First-principles data

We ran DFT-LDA on ordered PbS₀.₆Te₀.₄ [No. 139] and found that its average volume per atom is 28.2 A^3/atom.

We ran DFT (PBEsol) on TaNbRu2 [P4mm] (at 2 GPa) and found that its average volume per atom is 15.4 A^3/atom.

When Al₂O₆PbSr [No. 123] (at 2 gigapascals) is calculated with PET-OMAD-S (machine-learned potential), the average volume per atom is 10.6 A^3/atom.

We ran r2SCAN meta-GGA on HfO₈Ti₂V [No. 8] and found that its average volume per atom is 12.5 A^3/atom.

We ran DFT (PBEsol) on BaKNbO₆Zr [No. 216] and found that its average volume per atom is 13.7 A^3/atom.

We ran PET-OMAD-S (machine-learned potential) on GeO₆Si₂ [No. 21] (uniaxial strain ε = +0.5% along [010]) and found that its average volume per atom is 14.7 A^3/atom.

When Ta3WMo3 [R3m] (-2.25% biaxial strain in the (0001) plane) is calculated with DFT (PBEsol), the average volume per atom is 16.0 A^3/atom.

When tetragonal HfO₂ is calculated with r2SCAN meta-GGA, the average volume per atom is 10.9 A^3/atom. Experimentally, HfO2 (P21/c) has a volume of 11.53 Å³/atom (diffraction).

We ran EAM (force field) on FeNi [No. 166] (-0.8% biaxial strain parallel to (0001)) and found that its average volume per atom is 10.5 A^3/atom. Experiment gives unstrained FeNi (P4/mmm) a volume of 11.49 Å³/atom (diffraction).

When ordered TiS₁.₅Te₀.₅ [No. 156] (-1% biaxial strain parallel to (0001)) is calculated with PBE+D3(BJ), the average volume per atom is 19.7 A^3/atom.

When Sc2Zn2CP2 [P-6m2] is calculated with DFT (PBE), the average volume per atom is 17.2 A^3/atom.

When alpha-N₄Si₃ (-1% biaxial strain parallel to (0001)) is calculated with GFN1-xTB (tight binding), the average volume per atom is 11.3 A^3/atom. Measurements on unstrained N4Si3 (P31c) find a volume of 10.49 Å³/atom (diffraction).